[r2SCAN] NiAs-type aluminum monophosphide [#194], +1% biaxial strain in (0001), no Poisson relaxation (remark: without LO-TO splitting): top optical phonon = 452 cm⁻¹
[PBEsol] CoCuGeSi [#26], -1.2% uniaxial strain parallel to [010]: lattice constant a = 3.429 Å, lattice constant b = 5.662 Å, lattice constant c = 5.299 Å, density = 7.205 g/cm³, mean distance to the nearest neighbour = 2.305 Å, shortest distance from Ge to its first shell of neighbours = 2.332 Å
[PBE+rVV10L] Ba₂Au₃Sb₃O₈ [#155], at 7.5 gigapascals: density of states within about 0.4 eV of the Fermi level = 0.353 states/eV per atom
[PET-OMat-S (machine-learned potential)] CdLiBi [P4/nmm]: elastic constant C11 = 53.28 GPa, elastic constant C12 = 37.03 GPa, elastic constant C13 = 20.86 GPa, elastic constant C33 = 49.96 GPa, elastic constant C44 = 0.00 GPa
[PBEsol] ordered Hf₀.₂₅Zr₀.₇₅S₂ [#115], at 6 gigapascals: calculated band gap = 0.57 eV
[PBE+D3(BJ)] InAlO₃ [#167]: mean electron mass = 0.26 electron masses
[PET-OMAD-S (machine-learned potential)] CsGeI2Br [Pmmm], -1% biaxial strain in the (001) plane: volume = 36.8 Å³ per atom
[PBEsol] Ga₃AsBi₂ [#44], in the Ga₃AsSb₂ lattice (remark: doubtful): density of states within about 0.2 eV of the Fermi level = 0.047 states/eV per atom
[PBE] Ba₂HfVO₆ [#123]: density of states within about 0.2 eV of the Fermi level = 0.264 states/eV per atom, spin polarisation near the Fermi level = 99.86 %, largest spin moment on one atom = 0.962 μB
[GFN1-xTB (tight binding)] 14H-carborundum: volume = 11.3 Å³ per atom [lab value: volume 10.35 Å³/atom (diffraction)]
[PBE] VHf₂TaO₈ [#10]: density = 8.219 g/cm³, mean distance to the nearest neighbour = 2.006 Å, lattice constant a = 4.778 Å, lattice constant c = 9.584 Å, β of the conventional cell = 90.78 °, mean distance from the Hf site to its 6 nearest neighbours = 2.104 Å
[PBE] MnS [P63/mmc], at 9 GPa: volume = 13.1 Å³ per atom [lab value: MnS (F-43m) at ambient pressure: volume 21.95 Å³/atom (diffraction)]